First-principles data

Mn6FeCu in Pm-3, Hf substituting for Mn, 16.7% Hf
functional: PW91
N(E) within ~0.4 eV of EF: 1.318 states/eV per atom
degree of spin polarisation around EF: 5.04 %
total magnetic moment per cell: 4.385 μB
largest local magnetic moment (spin contribution): 1.473 μB

α-Si₃N₄, neutral Si vacancy (V_Si) (site 2 of 2), 28-atom cell
functional: LAK
remark: doubtful: the cell, or its vacuum, may be too small for this result
total magnetic moment per cell: 2 μB
largest local magnetic moment (spin contribution): 0.336 μB

Ag
functional: optB88-vdW
bulk modulus B: 91 GPa
expt.: bulk modulus = 103.6 GPa (fcc, 298 K)

ScGa₂AlO₆ in R3, no. 146, neutral Al vacancy (V_Al), 40-atom cell
functional: DFT-PBE
average displacement of first-nearest-neighbor atoms away from the defect site: 0.230 angstrom
maximum atomic displacement in the host lattice: 0.268 angstrom

InS in P-6m2, sheet, 4 layers
functional: PBE+D3(BJ)
theoretical bandgap energy: 1.1 eV
expt.: bulk InS (Pnnm): band gap = 1.9 eV (single crystal, 300 K, optical measurements)

Co₃Se₄ in C2/m, no. 12, (001)-oriented surface, 10.6 Å film
functional: DFT-PBEsol
E_surf: 1.3 J m⁻²

Ti3CN2 in P-3m1
functional: PET-OMat-S (machine-learned potential)
volume per atom: 10 A^3/atom

BaSiN₂ in P2₁/c, no. 14, S at the N position (S_N) (4-fold site), 1 in 16
functional: RPBE
remark: doubtful: it includes the strain energy of another functional's geometry
energy of substitution: 2.4 eV

Nb2CN in P3m1, (11-20) surface, 8.1 Å film
functional: DFT-PBEsol
work function φ: 3.9 eV

Cd2GeSiO6 in R3, Bi substituting for Si, 1 in 4
functional: DFT-r2SCAN
unit-cell edge length a: 5.113 angstrom
c: 15.07 angstrom
average distance from the impurity site to the 6 nearest atoms: 2.193 angstrom
change in cell volume per atom: 5.023 %

rutile-type IrO₂, (100)-oriented surface, 4.5 Å film
functional: SevenNet-0 (machine-learned potential)
E_surf: 1.0 J m⁻²

HfTi4N5 in R-3m, neutral Ti-on-Hf antisite, 40-atom cell, from the pure elements
functional: DFT-r2SCAN
remark: doubtful
E_f: -0.3 eV

ordered Ta₀.₅Nb₀.₅P in Cm, no. 8, neutral P vacancy (V_P) (site 4 of 6), 36-atom cell, from the pure elements
functional: DFT-r2SCAN
E_f: 4.4 eV

tetragonal GeO₂, (110)-oriented surface, 6.3 Å film
functional: DFT-r2SCAN
IP: 8.5 eV

ordered Mg₀.₇₅Zn₀.₂₅S in P-43m, no. 215
functional: WC
formation energy referenced to the F-43m phases of ZnS and MgS: 11.68 meV/atom

K₂TiF₆ in P-3m1, no. 164, neutral K vacancy (V_K), 27-atom cell, from the pure elements
functional: DFT-r2SCAN
remark: doubtful: it includes the strain energy of another functional's geometry
E_f: 7.8 eV

Cu₂SeBr in R3m, no. 160
functional: PBE+D3
N(E) within ~0.2 eV of EF: 0.543 states/eV per atom
mean magnitude of the group velocity on the Fermi surface: 3.722 10⁵ m/s

CrTaO₄ in I4₁md, no. 109, (110)-oriented surface, 4.6 Å film
functional: DFT-PBEsol
IP: 5.7 eV

Ga3Al2NP4 in R3m
functional: DFT-PBEsol
volume per atom: 18 A^3/atom

SrFe₂As₂ in I4/mmm, no. 139, Sn at the As position (Sn_As), 10% Sn
functional: DFT-PBE
remark: doubtful
unit-cell edge length a: 4.033 angstrom
c: 11.36 angstrom
average distance from the impurity site to the 4 nearest atoms: 2.504 angstrom
change in cell volume per atom: 1.048 %

BAl3P2As2 in P3m1, neutral P-on-Al antisite (next to 4 As), 32-atom cell, from the pure elements
functional: DFT-PBEsol
remark: doubtful
E_f: 2.1 eV

InZrCN, film with its surfaces parallel to the (110) planes, about 9 Å thick (on the ordered crystal's own axes), with Al for the outermost In
functional: DFT-PBEsol
theoretical bandgap energy: 0.0 eV

L12 MgAg₃ in Pm-3m, no. 221, (111)-oriented surface, 7.1 Å film
functional: DFT (LDA)
remark: doubtful: it includes the strain energy of another functional's geometry
E_surf: 1.1 J m⁻²

ScInGe₂O₇ in C2, no. 5
functional: DFT (LDA)
hole eff. mass (directional harmonic avg.): 1.488 m_e